As₄Se₅ (P2₁/m, #11) (with the lattice vectors of As₄S₅) was studied in HSE06+D3(BJ), where its calculated smallest direct gap equals 1.803 eV.
Within TPSS, NaH (R3m, #160) is found to have a calculated smallest direct gap of 3.877 eV.
CsKRb₂Mg₄P₄ (I4mm, #107) ((100) in-plane biaxial strain of +2%) was studied in HSE06, where its calculated smallest direct gap equals 2.123 eV.
Cs2SrPbCl6 (Fm-3m) (on the lattice of Cs2SrCdCl6) was studied in PBEsol, where its calculated smallest direct gap equals 3.986 eV.
pyrite-type SiN₂ (under uniaxial strain of -1% in the [111] direction) was studied in PBEsol, where its calculated smallest direct gap equals 5.684 eV.
Sn₃SeS₅ (P3m1, #156) ((0001) in-plane biaxial strain of +1.5%) was studied in HSE06+D3(BJ), where its calculated smallest direct gap equals 2.177 eV, its energy relative to the unstrained cell equals 4.983 meV/atom and its mean in-plane stress, positive in tension equals 2.340 GPa.
Within MGGAC, CsZnTlF₄ (I4mm, #107) (+3% [001] uniaxial strain, lateral dimensions fixed) is found to have a calculated smallest direct gap of 4.744 eV.
Al₃As₂Sb (I-4m2, #119) was studied in MS2, where its calculated smallest direct gap equals 1.663 eV.
ordered Ga₀.₄Al₀.₆N (R3m, #160) ((0001) in-plane biaxial strain of -2.4%) was studied in GW (G0W0@r²SCAN), where its calculated smallest direct gap equals 4.663 eV. Experiment gives Ga0.4Al0.6N (alloy, wurtzite, P63mc) a band gap of 4.72 eV (film, 295 K, optical transmission).
CdZn₅S₄Te₂ (Cm, #8) was studied in PBEsol, where its calculated smallest direct gap equals 0.783 eV.
Within HSE06, Fr2NaGaCl5F (I4mm) (+3.6% shear strain between [110] and [001]) is found to have a calculated smallest direct gap of 4.444 eV.
Zn₂TiSnO₆ (R3, #146) (with the lattice vectors of Zn₂TiGeO₆) was studied in PBE0+SOC, where its calculated smallest direct gap equals 5.798 eV.
Within DD-r²SCANH, ordered BaS₀.₂₅Se₀.₇₅ (Pmmm, #47) is found to have a calculated smallest direct gap of 3.601 eV.
Within SOGGA, InScO₃ (R3c, #161) is found to have a calculated smallest direct gap of 2.779 eV.
Within Hartree-Fock, ordered In₀.₅Ga₀.₅S (I4/mcm, #140) (remark: doubtful) is found to have a calculated smallest direct gap of 5.144 eV.
Within AK13, Ba2CaV2O8 (R-3m) is found to have a calculated smallest direct gap of 4.425 eV.
Within DD-r²SCANH, Cd₂Ge₂AsP₃ (C2, #5) (under uniaxial strain of -1% in the [100] direction) is found to have a calculated smallest direct gap of 1.365 eV.
Rb₂I₂BrCl (Cm, #8) (strained +1.12% in shear between [001] and [010]) was studied in B1WC, where its calculated smallest direct gap equals 3.052 eV.
Within HSE06, In₅Ga₂P₅As₂ (R3m, #160) (biaxially strained by +1.5% in the (0001) plane, cell otherwise fixed) is found to have a calculated smallest direct gap of 0.793 eV, an energy relative to the unstrained cell of 5.694 meV/atom and a mean in-plane stress, positive in tension of 2.362 GPa.
RbNa₂P (Pmmn, #59) (with the lattice vectors of CsNa₂P) was studied in r²SCAN0, where its calculated smallest direct gap equals 1.517 eV.
chalcopyrite MgSiP2 (I-42d) (+3% uniaxial strain along [100], other dimensions held) was studied in MS-PBEl, where its calculated smallest direct gap equals 1.750 eV. Experiment gives unstrained MgSiP2 (chalcopyrite, I-42d) a band gap of 2.34 eV (UV-vis-NIR transmittance).
Li7TaO6 (R3) (-1.2% uniaxial strain along [0001]) was studied in PBEsol, where its calculated smallest direct gap equals 4.720 eV.
BeAg₂TiS₄ (I-42m, #121) (under uniaxial strain of -3% in the [100] direction) was studied in TPSSh, where its calculated smallest direct gap equals 1.899 eV, its energy relative to the unstrained cell equals 2.019 meV/atom and its uniaxial stress, positive in tension equals -0.955 GPa.
Within HSE06+D3, beta-GaSe (under uniaxial strain of +1.5% in the [1-100] direction) is found to have a calculated smallest direct gap of 1.785 eV, an energy relative to the unstrained cell of 1.903 meV/atom and a uniaxial stress, positive in tension of 1.341 GPa. Measurements on unstrained GaSe (P63/mmc) find a smallest direct gap of 1.97 eV (powder, diffuse reflectance).
Zn₄Hg₂Se₄TeS (Cm, #8) was studied in HSE12, where its calculated smallest direct gap equals 0.990 eV and its hole mass (harmonic mean over directions) equals 0.286 m_e.
Within PBEsol, AlGeP (R3m, #160) (with the lattice vectors of AlSiP) is found to have a calculated smallest direct gap of 1.158 eV.
CsRbCd₂P₂ (P4mm, #99) ((001) in-plane biaxial strain of +1.6%) was studied in LDA, where its calculated smallest direct gap equals 0.340 eV.
half-Heusler LaPdBi was studied in LDA, where its calculated smallest direct gap equals 0.617 eV.
Within mBEEF, NaPdO₆Br (P312, #149) is found to have a calculated smallest direct gap of 1.983 eV.
MoSnO4 (P213) (-1.5% biaxial strain in the (001) plane) was studied in DD-RSH-CAM, where its calculated smallest direct gap equals 4.689 eV.
NaAlAsH (P6₃mc, #186) (at p = 3 GPa) was studied in PBE0, where its calculated smallest direct gap equals 4.258 eV.
ordered BeS₀.₅Te₀.₅ (I-42d, #122) ((001) in-plane biaxial strain of +2.4%) was studied in HSE06, where its calculated smallest direct gap equals 2.750 eV.